| crystal | space group | system | functional | remark | calculated Eg [eV] | observed |
|---|---|---|---|---|---|---|
| Bi₄As₂Se₃ | P3̄m1, #164 | - | HSE06 | - | 0.45 | - |
| ordered Ga₀.₂Al₀.₈Sb | Imm2, #44 | - | HSE06 | - | 1.60 | Ga0.2Al0.8Sb (alloy, F-43m): band gap 1.49 eV (300 K, cast ingot, p-type 8.6e17 to 2.8e18 cm-3, optical) |
| ScGe | Pnma | - | r²SCAN | - | 0.00 | - |
| MgAl₂SnN₄ | Pmn2₁, #31 | - | HSE06 | - | 3.61 | - |
| Bi2SeS2 | R-3m | - | HSE06 | - | 1.51 | - |
| CsDyZnO₃ | Cmcm, #63 | - | HSE06 | 4f levels left out | 4.48 | - |
| Ca₂₃GaZr₄O₃₂ | Cm, #8 | - | r2SCAN0 | - | 2.78 | - |
| PbTa₂O₆ | Pnma, #62 | - | an optimally tuned hybrid with spin-orbit coupling | - | 4.22 | - |
| Ca8In15SbO32 | R-3m | no spin | r2SCANh | - | 1.70 | - |
| Au2Bi | Fd-3m | - | HSE06 with spin-orbit coupling | - | 0.00 | band gap 0 eV (a metal, no gap) |
| CdGa₄Sb₄Te | R3m, #160 | - | HSE06+D3 | - | 0.94 | CdGa4Sb4Te (alloy, F-43m): band gap 0.8 eV (300 K, handbook value) |
| SrAl₂Te₄ | I422, #97 | - | r²SCAN | - | 1.93 | - |
| Cu2Ga2TeSe3 | C2 | - | r²SCAN | - | 0.57 | - |
| Pr2UN3 | C2/m | - | r2SCAN+rVV10 | 4f levels left out | 0.00 | - |
| Sc16NiCu32Ga15 | Im-3m | no spin | r²SCAN | - | 0.00 | - |
| Ag₈Hg₄Ge₃VO₁₆ | Cm, #8 | - | r²SCAN | - | 0.00 | - |
| Ag₈MgZn₁₅B₈O₃₂ | I4̄, #82 | - | r2SCANh | - | 1.89 | - |
| Mo₁₅N₁₆ | Cm, #8 | - | HSE06 | - | 0.00 | - |
| VAsO4 | Pbcn | - | r2SCAN+rVV10 | - | 2.83 | - |
| Mg23Zn8FeTe32 | P-42m | - | r2SCAN+rVV10 | - | 0.95 | - |
| Bi₂Ge₂Te₅ | P3̄m1, #164 | - | HSE06+D3 | - | 0.61 | - |
| Ba₂CdSe₃ | Pnma, #62 | - | r2SCAN+rVV10 | - | 2.16 | - |
| CoSc₈Al₇F₄₈ | R3̄, #148 | - | PBE0 | - | 5.12 | - |
| SiSe | Cmc2₁, #36 | - | HSE06 | - | 1.27 | - |
| GdB₂O₄(OH) | P2₁, #4 | - | r²SCAN | - | 4.77 | - |
| Li₅TiP₃ | P2₁/c, #14 | - | HSE06 | - | 1.60 | - |
| InSnTe | R3̄m, #166 | - | r²SCAN | - | 0.13 | - |
| MgZnGe | P4/nmm, #129 | - | PBEsol | - | 0.00 | - |
| NaWO₂(AsO₄) | Pna2₁, #33 | - | HSE06 | - | 4.76 | - |
| K₂SrP₄O₁₂ | I4̄, #82 | - | HSE06 | - | 7.64 | - |
| AgCuHgSiS₄ | Pc, #7 | - | HSE06 | - | 1.61 | - |
| CsBi4Se7 | C2/m | - | HSE06 | - | 1.35 | - |